Calculated properties

We ran rev-vdW-DF2 on ScBN2 [Pmm2] (on the lattice of GaBN2) and found that its computed E$_{gap}$ is 0.0 eV. We ran DFT (LDA) on Ti$_3$Se$_2$O$_4$ [No. 5] (+3% biaxial strain in the (001) plane) and found that its computed E$_{gap}$ is 1.3 eV. When ZnAl2S4 [Fd-3m] (-0.8% uniaxial strain along [110]) is calculated with HSE06@PBE, the computed E$_{gap}$ is 3.3 eV. Measurements on unstrained ZnAl2S4 (spinel, Fd-3m) find a band gap of 3.42 eV. When GaAlNAs [No. 156] (-3% biaxial strain in the (0001) plane) is calculated with DFT-PBEsol, the computed E$_{gap}$ is 0.0 eV. We ran HSE06@PBE on moissanite-6H (SiC) (started as P63mc) and found that its computed E$_{gap}$ is 2.9 eV. Measurements on it find a band gap of 3.0 eV (6H, UV-Vis-NIR transmission). We ran DFT-HSE06 on Sc$_4$Ga$_3$BN$_8$ [No. 6] (at 1.5 GPa) and found that its computed E$_{gap}$ is 2.9 eV. When InGa$_2$N$_3$ [No. 156] is calculated with GW (G0W0 from PBE), the computed E$_{gap}$ is 0.9 eV. We ran SCAN on ordered HgSe$_{0.5}$Te$_{0.5}$ [No. 160] and found that its computed E$_{gap}$ is 0.0 eV.